Calculated properties

Measurements on GaS (P63/mmc) find a volume of 21.57 Å³/atom (diffraction). At the rev-vdW-DF2 level, beta-GaS (P63/mmc) shows a volume of 21.7 Å^3/atom.
According to MACE-MPA-0 (machine-learned potential), V4Fe3Co3Al2 (I4/mmm) has a volume of 11.8 Å^3/atom.